Calculated properties

When trigonal SbSe2 (P-3m1) is calculated with r²SCAN+D3(BJ), the electronic DOS in a window of about ±0.2 eV centered on the Fermi energy is 0.532 states/eV per atom, the average electron speed at the Fermi level is 4.743 10⁵ m/s and the energy difference ΔE with respect to the C2/m phase is 53.93 meV/atom.

We ran SOGGA11 on rhombohedral CrCoF6 (R-3) and found that its formation energy per atom is -2.01 eV per atom.

We ran r²SCAN on tetragonal Ru8Ta (I4/mmm) (+0.5% [001] uniaxial strain) and found that its cell volume per atom is 14.1 Å^3/atom.

We ran PET-OMat-S (machine-learned potential) on orthorhombic NiPt2Pd3Fe2 (Amm2) and found that its formation energy per atom is -0.08 eV per atom.

We ran MS0 on monoclinic Al2BNP2 (Cm) (remark: doubtful: it includes the strain energy of another functional's geometry) and found that its formation energy per atom is -0.70 eV per atom.

We ran SevenNet-0 (machine-learned potential) on orthorhombic PtNiCo2W2Ti2 (Cmmm) and found that its bulk modulus B is 238 GPa.

When trigonal In2Ag3 (P-3m1) is calculated with GGA-PBEsol, the unit cell dimension a is 4.593 Å, the length of lattice vector c is 5.606 Å, the crystallographic density Dx is 8.971 g/cm3 and the mean NN distance is 2.790 Å.

We ran r²SCAN on Mn6B2Si (Immm) (-2.4% biaxial strain in the (100) plane) and found that its electronic DOS in a window of about ±0.4 eV centered on the Fermi energy is 0.990 states/eV per atom, its E(ε) − E(0) is 20.46 meV/atom and its mean in-plane normal stress in the tension-positive convention is -14.62 GPa.

We ran r²SCAN on Rb2CoF6 (Fm-3m) and found that its cell volume per atom is 16.8 Å^3/atom. Experiment gives it a volume of 16.82 Å³/atom (diffraction).

We ran rVV10 on monoclinic MnAt2 (C2/m) and found that its direction-averaged hole mass mh (harmonic mean) is 0.520 m₀ and its max. atomic spin moment ms is 4.483 Bohr magnetons.

When ZrTiIr6 (Fm-3m) (+0.8% uniaxial strain along [001]) is calculated with PET-MAD-S 1.6 (machine-learned potential), the cell volume per atom is 14.9 Å^3/atom.

We ran rev-vdW-DF2 on monoclinic Nb2ZrSi3Ge3 (C2) and found that its electronic DOS in a window of about ±0.2 eV centered on the Fermi energy is 0.243 states/eV per atom.

We ran HISS+SOC on hexagonal NbNaSe2 (P-6m2) and found that its lowest q = 0 optical phonon frequency ν_opt (minus sign if imaginary) is 127.9 cm-1.

When CrRuGa (P3m1) is calculated with DFT-LDA (remark: doubtful: it includes the strain energy of another functional's geometry), the formation energy per atom is -0.01 eV per atom.

We ran DFT-LDA on Co5Al4 (I4/mmm) (-3% biaxial strain in the (001) plane) and found that its electronic DOS in a window of about ±0.2 eV centered on the Fermi energy is 1.189 states/eV per atom, its degree of spin polarisation around EF is -38.08 % and its max. atomic spin moment ms is 0.517 Bohr magnetons.

We ran PET-OMat-S (machine-learned potential) on hexagonal MoLiRbO4 (P6_3) (remark: doubtful: the cell is unstable against strain in DFT) and found that its elastic stiffness c44 is 3.89 GPa, its ν (Hill average) is 0.341, its longitudinal wave velocity of the polycrystalline aggregate is 3.206 km/s, its transverse wave speed cT in a polycrystalline solid is 1.574 km/s and its Debye temperature from elastic wave velocities is 197.8 K.